DFT results

Calculations on tetragonal Ti₃VO₈ [P-4m2, #115] (under an applied pressure of 7.5 GPa) with PET-OMat-S (machine-learned potential) yield a volume of 11.2 Å3/atom.
Calculations on hexagonal TaPbSe₂ [P-6m2, #187] (under an applied pressure of 1 GPa) with PET-MAD-S 1.6 (machine-learned potential) yield a volume of 24.4 Å3/atom. Experimentally, TaPbSe2 (P-6m2) at ambient pressure has a volume of 23.96 Å³/atom (diffraction).
Calculations on rhombohedral LiNbN₂ [R-3m, #166] with DFT (r2SCAN) yield a volume of 10.4 Å3/atom.
With rSCAN, we obtain for alpha-nickel(II) sulfide ((0001) in-plane biaxial strain of +1%) a volume of 13.2 Å3/atom. In the lab, unstrained NiS (P63/mmc) shows a volume of 13.71 Å³/atom (300 K, diffraction).
With PET-OMat-S (machine-learned potential), we obtain for CdC6 [P6/mmm] (at 6 GPa) a volume of 13.5 Å3/atom.
Calculations on Pb3STe2 [I4/mmm] (-2.4% uniaxial strain along [001]) with DFT-PBE yield a volume of 32.5 Å3/atom.
Calculations on Tl [Im-3m] with DFT (r2SCAN) yield a volume of 29.7 Å3/atom. In the lab, it shows a volume of 29.25 Å³/atom (diffraction).
Calculations on NiCuAl [Cm] (-2.4% uniaxial strain along [001]) with MACE-MPA-0 (machine-learned potential) yield a volume of 12.2 Å3/atom.
With PBE+D3(BJ), we obtain for rhombohedral cadmium chloride [R-3m, #166] ((0001) in-plane biaxial strain of +4.5%) a volume of 26.0 Å3/atom. As measured, unstrained CdCl2 (R-3m) has a volume of 24.94 Å³/atom (diffraction).
With DFT-PBEsol, we obtain for orthorhombic Sr₂BiTaO₆ [Amm2, #38] a volume of 16.4 Å3/atom.
With PET-OMat-S (machine-learned potential), we obtain for cubic TbAg₂Ga [Fm-3m, #225] a volume of 20.0 Å3/atom.
With SevenNet-0 (machine-learned potential), we obtain for Mg4Zn3O7 [R-3m] (-1.5% uniaxial strain along [1-100]) a volume of 9.8 Å3/atom.
Calculations on hexagonal LaMg₂B [P6₂22, #180] with DFT-PBE yield a volume of 21.9 Å3/atom.
Calculations on Ni [Fm-3m] with WC yield a volume of 10.5 Å3/atom. In experiments on it, the volume is 10.94 Å³/atom (293 K, diffraction).
With PET-OMat-S (machine-learned potential), we obtain for rhombohedral ZrRuN₂ [R-3m, #166] a volume of 10.7 Å3/atom.
With MACE-MPA-0 (machine-learned potential), we obtain for B2 TiCu [Pm-3m] (started as CsCl type) a volume of 14.6 Å3/atom. Measurements on TiCu (P4/mmm) find a volume of 14.08 Å³/atom (diffraction).
Calculations on monoclinic CuGaI₄ [P2/m, #10] (under an applied pressure of 6 GPa) with PBE+D3(BJ) yield a volume of 26.0 Å3/atom. Experiment gives CuGaI4 (I-4) at ambient pressure a volume of 35.91 Å³/atom (diffraction).
With DFT-PBE, we obtain for monoclinic Mo₃CrN₄ [P2/m, #10] (remark: doubtful) a volume of 9.6 Å3/atom.
Calculations on CuAu-ordered InGaSb₂ with RPBE yield a volume of 34.1 Å3/atom.
With rigid-ion Morse (force field), we obtain for tetragonal zirconia [P4₂/nmc, #137] ((001) in-plane biaxial strain of -0.5%) (remark: doubtful) a volume of 10.9 Å3/atom. When unstrained ZrO2 (P42/nmc) is measured, the volume is 11.13 Å³/atom (diffraction).
With DFT-PBE, we obtain for monoclinic SnGeSi₄O₁₂ [C2, #5] (under an applied pressure of 4 GPa) a volume of 12.7 Å3/atom.
With GFN1-xTB (tight binding), we obtain for monoclinic InAlGa₂P₄ [Cm, #8] a volume of 22.9 Å3/atom.
With DFT-PBEsol, we obtain for Cs6ZnSnS6 [Cm] (-1.2% biaxial strain in the (100) plane) a volume of 34.9 Å3/atom.
With DFT-PBEsol, we obtain for trigonal TiSi₃O₈ [P3m1, #156] (under uniaxial strain of +1.2% in the [1-100] direction) a volume of 18.8 Å3/atom.